{"formula": "Bi2Te3", "sg": "Cm", "xc": "HISS", "computed energy gap [eV]": 0.8, "measured": "Bi2Te3 (rhombohedral): band gap = 0.15 eV (approximate)"}
{"formula": "GaInO₆Sc₂", "sg": "P-3m1", "case": "uniaxially strained by -3% along [0001], zero transverse strain", "xc": "SG4", "computed energy gap [eV]": 2.2}
{"formula": "Y4GaN5", "sg": "Immm", "case": "on the lattice of Sc4GaN5", "xc": "DD-PBE0", "computed energy gap [eV]": 0.7}
{"formula": "MnCN2", "sg": "P-6m2", "xc": "DFT-HSE06", "computed energy gap [eV]": 2.7, "measured": "MnCN2 (R-3m): band gap = 3.4 eV (powder, 295 K, N K-edge X-ray emission and absorption)"}
{"formula": "Ti2Nb3", "sg": "R-3m", "xc": "OFR2", "computed energy gap [eV]": 0.0}
{"formula": "S₃SeSiZn₂", "sg": "P1", "xc": "DFT-HSE06", "computed energy gap [eV]": 3.4}
{"formula": "Mg4Si3GeN8", "sg": "P1", "case": "+2.4% uniaxial strain along [010]", "xc": "PBE0", "computed energy gap [eV]": 5.7}
{"formula": "Hf₃N₂", "sg": "C2/m", "xc": "HSE06+D3(BJ)", "computed energy gap [eV]": 0.0}